{"formula": "hexagonal GST147", "sg": "P-3m1", "xc": "r2SCAN+D4", "net magnetization [μB/atom]": 0.00}
{"formula": "stannic pyrophosphate", "sg": "R-3", "xc": "G0W0 from r2SCAN", "computed direct–fundamental quasiparticle gap difference (G₀W₀, electron–hole interaction neglected) [eV]": 0.31}
{"formula": "stannic sulfide", "sg": "P63/mmc", "xc": "r2SCAN+rVV10", "net magnetization [μB/atom]": 0.00}
{"formula": "CdSe4ThTl2", "sg": "P2/m", "xc": "r2SCAN with spin-orbit coupling", "Eg (r2SCAN+SOC) [eV]": 1.27}
{"formula": "In2Mo6Se7", "sg": "R3", "xc": "r2SCAN", "mass density [g cm⁻³]": 7.06, "cohesive energy [eV/atom]": 4.26}
{"formula": "Cs2RbLuF6", "sg": "P21/c", "xc": "r2SCAN, of the electrons alone, at long wavelengths", "refractive index n": 1.464, "birefringence Δn": 0.002}
{"formula": "GeSnTe2", "sg": "R3m", "xc": "r2SCAN+rVV10", "mass density [g cm⁻³]": 6.27, "formation energy with respect to competing phases [meV per atom]": 23, "cohesive energy [eV/atom]": 3.28}
{"formula": "Ba2CaMoO6", "sg": "Fm-3m", "xc": "r2SCAN+rVV10 with independent particles and HSE06's gap, at 589 nm", "birefringence at 589 nm (if below the direct band gap)": 0.000, "refractive index n at 589 nm (below the direct band gap)": 2.23}
{"formula": "Sc2BiAs", "sg": "R-3m", "xc": "r2SCAN", "electron-phonon resistivity at 300 K [uOhm cm]": 21.9}
{"formula": "CuFPSr", "sg": "P4/nmm", "xc": "PBEsol", "net magnetization [μB/atom]": 0.00}
{"formula": "CaNbO3", "sg": "Imma", "xc": "r2SCAN", "net magnetization [μB/atom]": 0.00}
{"formula": "Al4Ra", "sg": "I4/mmm", "xc": "r2SCAN", "volume per atom [Å³/atom]": 24.7}
{"formula": "Pb4AlSb3O13", "sg": "R3m", "xc": "r2SCAN", "electron density-of-states effective mass [m_0]": 0.29, "lightest principal electron mass [m_0]": 0.28, "heaviest principal electron mass [m_0]": 0.30, "vertical energy gap from the conduction band edge to the next band up [eV]": 1.42, "hole DOS mass [m_0]": 10.04, "effective hole mass mh* along the direction of smallest mass [m_0]": 1.91}
{"formula": "Hf2Nb3", "sg": "R-3m", "xc": "PBE", "volume per atom [Å³/atom]": 19.7}
{"formula": "Hf2PS2", "sg": "P-3m1", "xc": "r2SCAN", "net magnetization [μB/atom]": 0.00}
{"formula": "IrLaSi3", "sg": "I4mm", "xc": "r2SCAN", "mass density [g cm⁻³]": 7.61, "formation energy with respect to competing phases [meV per atom]": -60, "cohesive energy [eV/atom]": 5.90, "electronic density of states at the Fermi level N(EF) [per eV per atom]": 0.31}
{"formula": "CsAlCl4", "sg": "I41/a", "xc": "r2SCAN+rVV10", "heat of formation [eV/atom]": -2.12}
{"formula": "BaMg2PbSn", "sg": "P4/nmm", "xc": "r2SCAN", "r2SCAN square-wire resistivity ρ (w = 8 nm, T = 300 K) [uOhm cm]": 44.4}
{"formula": "Ba2NF", "sg": "R-3m", "case": "gap: own, wavelength: 589, thickness: 500", "xc": "r2SCAN+rVV10", "computed blueshift of the optical absorption onset from the electronic band gap [eV]": 0.23, "computed EP at the smallest direct gap [eV]": 0.05, "refractive index at a wavelength of 589 nm": 2.53, "birefringence at 589 nm": 0.135}
{"formula": "Br5Cl3TaTl", "sg": "P1", "xc": "r2SCAN", "mass density [g cm⁻³]": 4.68, "formation energy with respect to competing phases [meV per atom]": 32, "cohesive energy [eV/atom]": 3.10}
{"formula": "TlLaS2", "sg": "R-3m", "xc": "HSE06", "computed minimum vertical gap between the valence and conduction bands [eV]": 3.20}
{"formula": "diiron triselenide", "sg": "Imm2", "xc": "HSE06", "computed bandgap energy [eV]": 1.57}
{"formula": "rock-salt lanthanum monoantimonide", "xc": "r2SCAN", "volume per atom [Å³/atom]": 35.3, "lab value": "volume = 34.17 Å³/atom (diffraction)"}
{"formula": "As4CdRh6", "sg": "P-6m2", "xc": "r2SCAN", "volume per atom [Å³/atom]": 15.3}
{"formula": "monoclinic sodium metathioantimonite", "xc": "r2SCAN", "mass density [g cm⁻³]": 3.56, "formation energy with respect to competing phases [meV per atom]": -55, "cohesive energy [eV/atom]": 3.19, "lab value": "NaSbS2 (β, NaCl type, high-temperature modification, Fm-3m): density = 3.54 g/cm³ (directly measured, not X-ray density)"}
{"formula": "AcH3Ru", "sg": "Pm-3m", "xc": "r2SCAN", "heat of formation [eV/atom]": -0.41}
{"formula": "Sr5(AsO4)3Cl", "sg": "P63/m", "xc": "r2SCAN", "net magnetization [μB/atom]": 0.00}
{"formula": "bismuth indate", "sg": "R3c", "xc": "r2SCAN", "computed minimum vertical gap between the valence and conduction bands [eV]": 3.73}
{"formula": "Br2Ge3La3", "sg": "C2/m", "xc": "r2SCAN+rVV10", "net magnetization [μB/atom]": 0.00}
{"formula": "AgCs6KO2", "sg": "P-6m2", "xc": "r2SCAN, of the electrons alone", "refractive index n": 3.049, "birefringence Δn": 0.064}
{"formula": "BaClNSr", "sg": "R3m", "xc": "r2SCAN+rVV10", "lowest optic-mode frequency ω_opt,min [cm⁻¹]": 82, "frequency of the highest optical mode at the Γ point (LO–TO splitting included) [cm⁻¹]": 444, "total width of the hyperbolic bands [cm⁻¹]": 278}
{"formula": "calcium monoaluminate", "sg": "P63", "xc": "r2SCAN with independent particles and G0W0's gap, at long wavelengths", "long-wavelength birefringence in the independent-particle approximation": 0.009, "static refractive index in the independent-particle approximation": 1.59, "lab value": "CaAl2O4 (P21/c): size of the birefringence = 0.02 (single crystal, at 589 nm), refractive index = 1.643 (at 589 nm, single value)"}